Calculated properties

compound & symmetry & theory & remark & result & observed \\
\hline
spinel manganese thiochromite & Fd-3m & PBE+D3 & D3 may have made this false & lattice constant a 9.976 Å & a = 10.11 Å (diffraction) \\
KTP-type RTP & - & BLYP & - & rigidity modulus μ of the isotropic aggregate 44.1 GPa; isotropic Young's modulus 110 GPa; isotropic transverse contraction ratio 0.249; single-crystal elastic constant C11 129 GPa; single-crystal elastic constant C12 39.9 GPa; single-crystal elastic constant C13 42.9 GPa & - \\
Pb2(VO)3(SeO3)5 & Pnma & PBE+U & - & formation energy per atom -1.63 eV/atom & - \\
gallium monoarsenide & - & DFT-LDA & - & volume 22.0 Å3/atom & volume 22.59 Å³/atom (diffraction) \\
lanthanum tritelluride & Cmcm & AM05 & - & formation energy per atom -1.08 eV/atom & - \\
osmium tetraoxide & C2/c & r2SCAN+D3 & - & volume 15.3 Å3/atom & OsO4 (C2): volume 16.43 Å³/atom (diffraction) \\
UB4 & P4/mbm & rVV10 & - & volume 9.9 Å3/atom & volume 9.96 Å³/atom (diffraction) \\
zircon-type LuPO4 & I41/amd & HSE06 hybrid DFT & - & calculated smallest direct gap 7.99 eV & optical gap 8.6 eV (host exciton creation energy) \\
witherite (barium carbonate) & - & DFT (PBEsol) & - & volume 14.9 Å3/atom & volume 15.19 Å³/atom (diffraction) \\
C40 niobium disilicide & - & revTPSS & - & formation energy per atom -0.71 eV/atom & formation enthalpy -0.4771 eV/atom (hexagonal, 298 K) \\
L12 LaPd3 & Pm-3m & MACE-MPA-0 (a learned potential that was trained on PBE), at its own relaxed structure and not DFT's & - & formation energy per atom -0.81 eV/atom & - \\
antifluorite diberyllium carbide & - & HSE06+D3 & - & lattice constant a 4.254 Å & a = 4.33 Å (CaF2 type) \\
barium nickel tantalate & P-3m1 & r2SCAN meta-GGA & - & volume 13.6 Å3/atom & volume 13.53 Å³/atom (diffraction) \\
cubic SrTiO3 & Pm-3m & LAK & - & K_0 187 GPa & bulk modulus 174 GPa (cubic perovskite, adiabatic) \\
monazite lanthanum(III) phosphate & - & AM05 & - & volume 12.8 Å3/atom & volume 12.74 Å³/atom (diffraction) \\
AlB2-type tantalum diboride & - & AM05 & - & lattice constant a 3.086 Å; cell length c 3.270 Å & a = 3.098, c = 3.225 Å (C32 (AlB2 type)) \\
rock-salt SrO & Fm-3m & MACE-MPA-0 (a learned potential that was trained on PBE), at its own relaxed structure and not DFT's & - & volume 17.5 Å3/atom & volume 17.19 Å³/atom (298 K, diffraction) \\
NaV2O4 & C2/c & r2SCAN0 & - & magnetization M 0.43 μB/atom & - \\
dimorphite (tetraarsenic trisulfide) & Pnma & HSEsol & - & rigidity modulus μ of the isotropic aggregate 3.24 GPa; isotropic Young's modulus 8.16 GPa; isotropic transverse contraction ratio 0.258; single-crystal elastic constant C11 10.9 GPa; single-crystal elastic constant C12 4.0 GPa; single-crystal elastic constant C13 3.5 GPa & - \\
caesium lithium sulphate & Pnma & vdW-DF3-opt2 & - & volume 15.9 Å3/atom & volume 16.25 Å³/atom (diffraction) \\
C1b MnNiSb & - & RPBE & - & lattice constant a 5.970 Å & a = 5.909 Å (C1_b half-Heusler, 298 K) \\
Ba2CuTeO6 & C2/m & BEEF-vdW & it relaxed far from the starting structure; in its own antiferromagnetic order & magnetization M 0.00 μB/atom & - \\
orthorhombic antimony(III) selenide & Pnma & PBE0 & - & calculated smallest direct gap 2.14 eV & smallest direct gap 1.22 eV \\
Ca3Fe2Si3O12 & Ia-3d & r2SCANh & - & K_0 159 GPa & bulk modulus 159 GPa (andradite (garnet), single crystal, single-crystal X-ray diffraction) \\
LuNi & Pnma & DFT (PBE) & - & volume 19.0 Å3/atom & - \\
chalcopyrite AGS & I-42d & BEEF-vdW & - & formation energy per atom -0.53 eV/atom & formation enthalpy -302.8 kJ/mol, or -0.7846 eV/atom (298 K, EMF) \\
PrLuSe3 & Cmcm & OFR2 & - & lattice constant a 3.997 Å; lattice constant b 12.957 Å; cell length c 9.866 Å & a = 4.005, b = 12.996, c = 9.865 Å (single crystal, 193 K, single-crystal X-ray diffraction, on the paper's own axes) \\
KAg2SbS3 & P-1 & r2SCAN0 & - & calculated band gap E_g 3.61 eV & - \\
FeSi-type PdGa & - & BLYP & - & lattice constant a 5.097 Å & a = 4.89 Å (powder X-ray diffraction) \\
cadmium selenochromite spinel & - & vdW-DF3-opt2 & - & single-crystal elastic constant C33 92.6 GPa; single-crystal elastic constant C44 32.8 GPa; single-crystal elastic constant C66 32.8 GPa & - \\
InVO4 & Cmcm & r2SCAN0 & - & lattice constant a 5.699 Å; lattice constant b 8.478 Å; cell length c 6.604 Å & a = 5.758, b = 8.53, c = 6.587 Å (powder X-ray diffraction, on the paper's own axes) \\
GdNi & Cmcm & r2SCANh & - & formation energy per atom -0.29 eV/atom & formation enthalpy -60 kJ/mol (by direct synthesis calorimetry) \\